Computed values

PET-MAD-S 1.6 (machine-learned potential) predicts that Pb2CuWSe6 (I4/m) (remark: without LO-TO splitting) has a highest zone-center phonon of 251 cm-1.
CHGNet 0.3.0 (machine-learned potential) gives Rb2SnCl6 (Fm-3m) (at 1 GPa) (remark: without LO-TO splitting) a highest zone-center phonon of 303 cm-1. When Rb2SnCl6 (Fm-3m) at ambient pressure is measured, the highest zone-centre phonon is 318.2 cm⁻¹ (single crystal, 295 K, Raman).
DFT (PBE) gives Pb<sub>2</sub>SSe (R-3m) (under 1.5 GPa pressure) (remark: without LO-TO splitting) a highest zone-center phonon of 188 cm-1.
PET-OMAD-S (machine-learned potential) gives CuO (P42/mmc) (remark: without LO-TO splitting) a highest zone-center phonon of 529 cm-1. Experiment gives CuO (monoclinic (tenorite), C2/c) a highest zone-centre phonon of 625 cm⁻¹ (powder, 300 K, Raman spectroscopy).